DFT results

SOGGA run on V2ReS3Se3 (Cm), on the lattice of Mo2ReS3Se3 finished: net magnetic moment = 0.08 μB/atom
r2SCAN run on TiMnFePt (F-43m), +1.5% biaxial strain in the (001) plane (remark: doubtful) finished: net magnetic moment = 1.27 μB/atom
SCAN run on MnFe2Al (F-43m) (remark: not the ground state) finished: net magnetic moment = 2.01 μB/atom; vs measured: MnFe2Al (Fm-3m): saturation moment per atom 0.295 μB (spontaneous magnetisation)
PBEsol run on HfTiFe4 (P-3m1) (remark: doubtful: two programs disagree under PBEsol) finished: net magnetic moment = 0.82 μB/atom
PBEsol run on Fe3CoNi4 (P4/mmm), on the lattice of Fe3CoPt4 finished: net magnetic moment = 1.64 μB/atom
r2SCAN run on IrCo5Ni (Cmmm) finished: net magnetic moment = 1.52 μB/atom
HSEsol run on La2MnZnAs2S2 (P-4m2), +0.5% biaxial strain in the (100) plane finished: net magnetic moment = 0.00 μB/atom
LDA run on CoPt2Cu2Al (Fmm2), at 3 GPa finished: net magnetic moment = 0.15 μB/atom
SOGGA11 run on Sr2LaMn2O7 (I4mm), spins alternating (110) planes finished: net magnetic moment = 0.00 μB/atom
rVV10 run on TaMnSe5 (P2_1/m), spins alternating (010) planes finished: net magnetic moment = 0.00 μB/atom
r2SCAN run on PbFeC2O6 (R-3m) finished: net magnetic moment = 0.40 μB/atom
HSE06 run on CuCr4AlSe8 (F-43m) finished: net magnetic moment = 0.86 μB/atom
HSE06 run on GdNiSi (I4_1md) finished: net magnetic moment = 2.40 μB/atom
r²SCAN+rVV10 run on FePtPdCu (F-43m) finished: net magnetic moment = 0.98 μB/atom
HSE06 run on Sr3NiO4 (R-3c), on the lattice of Ba3NiO4 finished: net magnetic moment = 0.25 μB/atom
AM05 run on NiPtAuZn (P4/mmm), spins ferromagnetic finished: net magnetic moment = 0.07 μB/atom
PBEsol run on MnNiSn (F-43m) finished: net magnetic moment = 1.07 μB/atom
r²SCAN+D3(BJ) run on NbVI6 (P-31m), +0.75% uniaxial strain along [11-20] finished: net magnetic moment = 0.25 μB/atom
vdW-DF-C09 run on FeGe2F6 (P-1), -3% biaxial strain in the (001) plane, other dimensions held finished: net magnetic moment = 0.44 μB/atom
SOGGA run on Fe3As (P6_3/mmc), spins parallel finished: net magnetic moment = 1.48 μB/atom
OFR2 run on MoFe2Pt3 (P4/mmm) finished: net magnetic moment = 1.12 μB/atom
PBEsol run on CrBiS4, sheet finished: net magnetic moment = 0.34 μB/atom
PBEsol run on CrGaBr2F (P4/mmm), spins ferromagnetic finished: net magnetic moment = 0.80 μB/atom
mBEEF run on BaVS3 (Pm-3m), at 6 GPa (remark: doubtful) finished: net magnetic moment = 0.20 μB/atom
r2SCAN run on Y2CoNi4Ge3 (P-4m2) (remark: doubtful) finished: net magnetic moment = 0.24 μB/atom
r2SCAN run on CoAl2SO8 (Cmmm), +1.6% biaxial strain in the (001) plane, other dimensions held finished: net magnetic moment = 0.08 μB/atom
PBEsol+SOC run on CoIr4Zn (P4/mmm) finished: net magnetic moment = 0.21 μB/atom
PBEsol run on MnFe14Si (Cmmm), +2.25% uniaxial strain along [100] finished: net magnetic moment = 1.83 μB/atom
WC run on MnRuZnGa (F-43m), spins up-up-down-down finished: net magnetic moment = 0.00 μB/atom
r2SCAN run on UCuGa (P6_3/mmc) finished: net magnetic moment = 1.00 μB/atom
r2SCAN run on MnFe2SiGe (Pm) finished: net magnetic moment = 1.47 μB/atom
PBEsol run on Sr2MnNbO6 (Fm-3m), started as I4/mmm finished: net magnetic moment = 0.20 μB/atom